Simulation summary

crystal	space group	case	method	remark	volume [Å³ per atom]	experiment
Ti3Fe2Ge	Fd-3m	-	PBE	-	14.1	-
Al₉NbTaTi	Fmm2, orthorhombic	-	revTPSS	-	15.6	-
Hg₂Pb₂S₅Sn	R3m, rhombohedral	-	PBEsol	-	23.0	-
ordered AuBr₀.₅Cl₀.₅	I4₁md, tetragonal	-	SevenNet-0+D3(BJ) (machine-learned potential)	-	26.7	-
niobium(IV) oxide	C2/m, monoclinic	-	PBE	-	13.8	NbO2 (I41/a): volume = 11.69 Å³/atom (diffraction)
AlGaInP₃	P3m1, trigonal	-	PBE+D3	-	22.3	-
CdCu₅O₆	P3m1, trigonal	-	PBE	-	12.5	-
Bi₃SbSeTe₅	Cm, monoclinic	+1% (100) biaxial strain	PET-OMat-S+D3(BJ) (machine-learned potential)	-	32.8	-
ordered WS₁.₇₅Se₀.₂₅	P3m1, trigonal	-3% [11-20] uniaxial strain	GFN1-xTB (tight binding)	doubtful: it relaxed to a cell whose proportions differ from the given one's by over 8%	16.9	-
AsBrSn₂	Amm2, orthorhombic	-	rev-vdW-DF2	-	27.8	-
Mo2S3Se	P3m1	-	GFN1-xTB (tight binding)	doubtful: it relaxed to a cell whose proportions differ from the given one's by over 8%	18.5	-
ordered MgHf₀.₅Zr₀.₅O₃	Fm-3m, cubic	-	SevenNet-0 (machine-learned potential)	-	13.8	-
boron(III) bromide	P6₃/m, hexagonal	-	r2SCAN	-	29.4	volume = 30.65 Å³/atom (diffraction)
BGa₂InP₄	P3m1, trigonal	-	r2SCAN	-	19.4	-
FeNiPdPt	Pmmm, orthorhombic	-	PET-OMat-S (machine-learned potential)	-	13.6	-
AgCs₄LiO₈V₂	Cm, monoclinic	-	PBEsol	-	19.3	-
bismuth scandium oxide	Pm-3m, cubic	-	PBEsol	-	13.0	BiScO3 (C2): volume = 13.73 Å³/atom (diffraction)
Ga2AlN3	Cc	-	MACE-MPA-0 (machine-learned potential)	-	11.3	-
O₆Pb₂RuSn	P4/mmm, tetragonal	at a pressure of 9 GPa	PBEsol	-	12.3	-
CdS₄Sn₃	R-3m, rhombohedral	-	MACE-MPA-0 (machine-learned potential)	-	24.0	-
MnAs	Pnma	-0.5% biaxial strain in the (001) plane	PBEsol	-	13.6	-
ordered Mg₀.₅Zn₀.₅O	P4/mmm, tetragonal	+3% (001) biaxial strain	rigid-ion Morse (force field)	-	9.7	-
ordered Sn₀.₅Si₀.₅O₂	C222₁, orthorhombic	-	PBEsol	doubtful	15.9	-
CdZnS2	R3m	-3% biaxial strain in the (0001) plane	AM05	-	21.3	-
fcc nickel	-	-	PBE	-	10.9	volume = 10.94 Å³/atom (293 K, diffraction)
CoHfO₃	R-3, rhombohedral	-	PBE	-	11.7	-
O₆Si₂Zr	C222, orthorhombic	+4.5% (001) biaxial strain	rigid-ion Morse (force field)	-	18.0	-
SbB3N4	P-6m2	-	rev-vdW-DF2	-	11.3	-
ordered Sn₀.₂₅Ge₀.₂₅Si₀.₅N	I-4, tetragonal	-	MACE-MPA-0 (machine-learned potential)	doubtful: it relaxed to a cell whose proportions differ from the given one's by over 8%	12.9	-
elemental ruthenium	Im-3m, cubic	-	r2SCAN	-	13.9	Ru (P63/mmc): volume = 13.57 Å³/atom (diffraction)
BiPSiZn	R3m, rhombohedral	at a pressure of 1.5 GPa	PBE	-	24.4	-
BiO₃Ru	P4mm, tetragonal	at a pressure of 5 GPa	rev-vdW-DF2	-	12.4	-